Simulation summary

formula, space group, case, theory, V/N [Å3/atom], measured
Al₂Cu₂NiPtTi₂, P-4m2, -, SevenNet-0 (machine-learned potential), 13.8, -
ordered Mg₀.₅Zn₀.₅S₀.₇₅Se₀.₂₅, Cmm2, -, LDA, 20.9, -
In2Ga2P3As, Cmm2, -, PBEsol, 23.3, -
ordered Sn₀.₂₅Ge₀.₇₅S₂, C2/m, -, PET-MAD-S 1.6+D3(BJ) (machine-learned potential), 20.5, -
CuHf₄N₂Zn, P-6m2, -, HISS+SOC, 15.3, -
AlRuTi, Cmcm, -, PBEsol, 14.9, -
Ca₃Cd₂Sb₄, C2/m, -, LDA, 26.5, -
ordered Sc₀.₅In₀.₂₅Al₀.₂₅N, P4mm, (001) plane strained biaxially by +0.75%, PET-OMat-S (machine-learned potential), 11.4, -
CN₃RuW₃, Amm2, -, MACE-MPA-0 (machine-learned potential), 9.9, -
Mg₃Zr₂, R-3m, -, PET-MAD-S 1.6 (machine-learned potential), 23.3, -
FeSc, Pm-3m, -, r²SCAN, 17.0, -
Zr2Ni2Si, Immm, -, PET-OMat-S (machine-learned potential), 15.6, -
Y2Se3, Fddd, -, r²SCAN, 29.1, -
SrSc₂O₄ (strontium scandate), Ama2, (010) plane strained biaxially by +0.5%, MACE-MPA-0 (machine-learned potential), 17.8, -
CaSnTe2, C2/m, -, SCAN, 32.3, -
Ni₃Al (trinickel aluminide), I4/mmm, -, r2SCAN+rVV10, 10.9, -
AgAlO2, P63/mmc, +1% uniaxial strain along [0001], r²SCAN, 11.1, unstrained AgAlO2 (P63/mmc): volume 11.09 Å³/atom (diffraction)
Pt₄W, I4/m, -, LDA, 14.8, -
AlBiCa₂O₆, I4/m, -, SevenNet-0 (machine-learned potential), 12.2, -
ScPtCu, Cmcm, -, r²SCAN, 16.4, -
HfZrRu2Sb2, P-4m2, -, vdW-DF2, 22.8, -
BaO₆TiW, P312, -, r²SCAN, 14.8, -
AuCuInGaTeSe3, P1, -, PET-OMat-S (machine-learned potential), 26.9, -
Nb3WO6, R3, -, HSE12, 11.1, -
AlCu₅, F-43m, -, MACE-MPA-0 (machine-learned potential), 13.0, -
AlAuMg₄, I422, -, PBEsol, 20.1, -
Sc2PBi, P63/mmc, at 1.5 GPa, SevenNet-0 (machine-learned potential), 22.3, -
CSiSn, Imm2, -, PBEsol, 16.9, -
1T-hafnium diselenide, -, (0001) plane strained biaxially by -3.6%, rVV10, 24.4, -
Ga3Al2N3P2, R3m, -, PBEsol, 14.3, -
Al₂Co₃Mo₃, R32, -, r²SCAN, 13.2, -
In₄IrRhSr₂, Amm2, -, r2SCAN+rVV10, 23.7, -